[PBEsol] FeO₃Y in R3̄c (remark: doubtful): mean atomic volume = 10.3 A^3/atom [experiment: FeO3Y (Pnma): volume 11.19 Å³/atom (diffraction)]
[LDA] Cd₂Ga₂S₅ in P3̄m1: mean atomic volume = 20.5 A^3/atom
[r2SCAN] Au₂Ba₄O₄S₄Sr in Immm (remark: doubtful): orientationally averaged electronic relative permittivity ε_r,∞ = 5.074, isotropically averaged refractive index n(λ → ∞) = 2.252
[PBEsol] Ti5Pd in Cmmm: lowest optical-branch frequency at the BZ center (negative for an imaginary mode) = 72.69 1/cm